Calculated properties

When PrNi (Cmcm) is calculated with revPBE+D3, the volume is 21.4 Å³/atom. Measurements on it find a volume of 22.06 Å³/atom (diffraction). When Cs2CrO4 (Pnma) is calculated with r²SCAN, the volume is 21.4 Å³/atom. In experiments on Cs2CrO4 (Pnma), the volume is 20.71 Å³/atom (diffraction). We ran PBE0 on zinc-blende beryllium sulfide (F-43m) and found that its volume is 14.3 Å³/atom. We ran vdW-DF2 on sodium trititanate (P21/m) and found that its volume is 12.8 Å³/atom. When it is measured, the volume is 12.16 Å³/atom (diffraction). When EuOs4Sb12 (Im-3) is calculated with HSEsol, the volume is 23.2 Å³/atom. When scandium fluoride (Pm-3m) is calculated with AM05, the volume is 16.4 Å³/atom. In the lab, it shows a volume of 16.15 Å³/atom (300 K, diffraction). We ran HSEsol on K2Ce(PO4)2 (I41/amd) and found that its volume is 15.6 Å³/atom. In the lab, K2Ce(PO4)2 (I41/amd) shows a volume of 15.86 Å³/atom (diffraction). When Pb3(B3O7)(NO3) (Pnma) is calculated with r2SCAN+D4, the volume is 13.4 Å³/atom. As measured, it has a volume of 13.46 Å³/atom (293 K, diffraction).